Simulation summary

According to r2SCAN meta-GGA, Ge1 Ta2 (Pnma) has a volume of 16.9 Å³/atom. According to r²SCAN+rVV10, Sc2Co3Si (P63/mmc) has a volume of 13.7 Å³/atom. When Sc2Co3Si (P63/mmc) is measured, the volume is 13.96 Å³/atom (diffraction). At the r2SCAN meta-GGA level, Pd4 Sb4 Sr3 (Immm) shows a volume of 25.6 Å³/atom. According to r2SCAN meta-GGA, MgNiSb2 (P-3m1) has a volume of 21.2 Å³/atom. According to r²SCAN+rVV10, Cs1 Mg1 Tb1 Te3 (Cmcm) has a volume of 37.2 Å³/atom. At the r²SCAN+rVV10 level, Cd2 Hg1 Mg1 Te4 (I-42m) shows a volume of 34.3 Å³/atom. According to r2SCAN meta-GGA, Cd3 In3 Zr2 (Pmmm) has a volume of 21.4 Å³/atom. At the r²SCAN+rVV10 level, GeI2Cl (C2/m) shows a volume of 38.5 Å³/atom. At the r2SCAN meta-GGA level, Sc2PtSi (P21/m) shows a volume of 18.8 Å³/atom. At the r²SCAN+rVV10 level, Ba2 Mg1 Te3 (Pnma) shows a volume of 37.2 Å³/atom. According to r²SCAN+rVV10, O11 Sr4 Zr4 (Pm) has a volume of 14.5 Å³/atom. According to r²SCAN+rVV10, Cl1 S1 Ti1 (Pmmn) has a volume of 20.1 Å³/atom. At the r2SCAN meta-GGA level, Co2 O6 Sr3 (R-3c) shows a volume of 12.6 Å³/atom. According to r²SCAN+rVV10, K6 O1 Te2 (P-3m1) has a volume of 31.8 Å³/atom. According to r2SCAN meta-GGA, SrCa3Sn4O12 (Pm) has a volume of 12.6 Å³/atom. At the r²SCAN+rVV10 level, Pr2Zn2I (P63/mmc) shows a volume of 27.2 Å³/atom. At the HSE06 hybrid DFT level, Ga1 N1 Sr2 (Pnma) shows a volume of 24.5 Å³/atom. At the r2SCAN meta-GGA level, Ag3 F6 In1 (P2₁/c) shows a volume of 14.8 Å³/atom. According to r²SCAN+rVV10, Ag2 Al2 S1 Se3 (C2) has a volume of 23.2 Å³/atom. According to r²SCANh, Al1 Mo3 O36 Sc17 (P1) has a volume of 11.2 Å³/atom. At the DFT (PBEsol) level, Hf3CN2 (Immm) shows a volume of 11.7 Å³/atom. According to DFT (PBEsol), Mg36TcIr17 (P4/mmm) has a volume of 16.5 Å³/atom. At the HSE06 hybrid DFT level, F2 Hg2 O1 (C2/m) shows a volume of 16.4 Å³/atom. According to r²SCAN+U, Mg2Mn(PO4)2 (P21/c) has a volume of 12.7 Å³/atom. When it is measured, the volume is 12.46 Å³/atom (diffraction).